Computed values

We ran r²SCAN on Mo3Al2C (space group P4132) (remark: metallic, and in good metals electrons carry most of the heat) and found that its K/μ is 2.57, its longitudinal sound velocity v_L is 6.95 km/s, its v_t is 3.52 km/s, its average acoustic velocity is 3.95 km/s, its Debye temperature is 495 K and its minimum lattice thermal conductivity is 1.4 W/(m·K). Experimentally, it has a Debye temperature of 338 K (from the low-temperature heat capacity, on a polycrystal).

When Sc4Ge3 (space group I-43d, No. 220) is calculated with r²SCAN (remark: metallic, and in good metals electrons carry most of the heat), the K/μ is 1.58, the longitudinal sound velocity v_L is 5.86 km/s, the v_t is 3.44 km/s, the average acoustic velocity is 3.81 km/s, the Debye temperature is 417 K and the minimum lattice thermal conductivity is 0.96 W/(m·K).

When Bi2V3S6 (space group P63/mcm, No. 193) is calculated with r²SCAN (remark: metallic, and in good metals electrons carry most of the heat), the K/μ is 2.11, the longitudinal sound velocity v_L is 4.10 km/s, the v_t is 2.21 km/s, the average acoustic velocity is 2.46 km/s, the Debye temperature is 266 K and the minimum lattice thermal conductivity is 0.62 W/(m·K).

When SrPd2Al3 (space group P6/mmm, No. 191) is calculated with r²SCAN (remark: metallic, and in good metals electrons carry most of the heat), the K/μ is 2.12, the longitudinal sound velocity v_L is 5.33 km/s, the v_t is 2.87 km/s, the average acoustic velocity is 3.20 km/s, the Debye temperature is 359 K and the minimum lattice thermal conductivity is 0.87 W/(m·K).

When Sr3Pd6Ga2 (space group Im-3m, No. 229) is calculated with r²SCAN (remark: metallic, and in good metals electrons carry most of the heat), the K/μ is 2.27, the longitudinal sound velocity v_L is 4.07 km/s, the v_t is 2.15 km/s, the average acoustic velocity is 2.40 km/s, the Debye temperature is 259 K and the minimum lattice thermal conductivity is 0.61 W/(m·K).

When C24H19NO5S (space group P1, No. 1) is calculated with r2SCAN+rVV10, the K/μ is 2.12, the longitudinal sound velocity v_L is 3.75 km/s, the v_t is 2.02 km/s, the average acoustic velocity is 2.25 km/s, the Debye temperature is 316 K and the minimum lattice thermal conductivity is 0.96 W/(m·K).

We ran r²SCAN on NaGaH3BP2O10 (space group C2/c) and found that its K/μ is 1.43, its longitudinal sound velocity v_L is 6.55 km/s, its v_t is 3.94 km/s, its average acoustic velocity is 4.36 km/s, its Debye temperature is 613 K and its minimum lattice thermal conductivity is 1.8 W/(m·K).

When Mg14MnFeO16 (space group Pmmm, No. 47) is calculated with r2SCAN+U, the K/μ is 1.36, the longitudinal sound velocity v_L is 9.22 km/s, the v_t is 5.61 km/s, the average acoustic velocity is 6.20 km/s, the Debye temperature is 872 K and the minimum lattice thermal conductivity is 2.5 W/(m·K).

When TlSmS2 (space group R-3m, No. 166) is calculated with r2SCAN+rVV10, the K/μ is 1.78, the longitudinal sound velocity v_L is 3.70 km/s, the v_t is 2.09 km/s, the average acoustic velocity is 2.33 km/s, the Debye temperature is 231 K and the minimum lattice thermal conductivity is 0.49 W/(m·K).

When NaVSi2O6 pyroxene is calculated with r2SCAN+U, the K/μ is 1.67, the longitudinal sound velocity v_L is 8.02 km/s, the v_t is 4.63 km/s, the average acoustic velocity is 5.14 km/s, the Debye temperature is 694 K and the minimum lattice thermal conductivity is 2.0 W/(m·K).

When Sr4Zn3Si5 (space group P-6m2) is calculated with r²SCAN (remark: metallic, and in good metals electrons carry most of the heat), the K/μ is 1.41, the longitudinal sound velocity v_L is 5.12 km/s, the v_t is 3.09 km/s, the average acoustic velocity is 3.41 km/s, the Debye temperature is 354 K and the minimum lattice thermal conductivity is 0.76 W/(m·K).

When Sc6IrAl5 (space group Cmmm, No. 65) is calculated with r²SCAN (remark: metallic, and in good metals electrons carry most of the heat), the K/μ is 2.06, the longitudinal sound velocity v_L is 5.86 km/s, the v_t is 3.18 km/s, the average acoustic velocity is 3.55 km/s, the Debye temperature is 398 K and the minimum lattice thermal conductivity is 0.97 W/(m·K).

We ran r²SCAN on BaAl2O(BO3)2 (space group R32, No. 155) and found that its K/μ is 3.25, its longitudinal sound velocity v_L is 6.69 km/s, its v_t is 3.12 km/s, its average acoustic velocity is 3.52 km/s, its Debye temperature is 426 K and its minimum lattice thermal conductivity is 1.2 W/(m·K).

We ran r²SCAN on TlCr2V3S8 (space group Cm, No. 8) and found that its K/μ is 1.63, its longitudinal sound velocity v_L is 5.00 km/s, its v_t is 2.91 km/s, its average acoustic velocity is 3.23 km/s, its Debye temperature is 363 K and its minimum lattice thermal conductivity is 0.86 W/(m·K).

We ran r²SCAN on Ag6AuZn5 (space group Immm, No. 71) (remark: metallic, and in good metals electrons carry most of the heat) and found that its K/μ is 4.52, its longitudinal sound velocity v_L is 3.73 km/s, its v_t is 1.54 km/s, its average acoustic velocity is 1.75 km/s, its Debye temperature is 207 K and its minimum lattice thermal conductivity is 0.60 W/(m·K).

When La3Pd4P4 (space group Immm, No. 71) is calculated with r²SCAN (remark: metallic, and in good metals electrons carry most of the heat), the K/μ is 2.01, the longitudinal sound velocity v_L is 5.09 km/s, the v_t is 2.79 km/s, the average acoustic velocity is 3.11 km/s, the Debye temperature is 343 K and the minimum lattice thermal conductivity is 0.82 W/(m·K).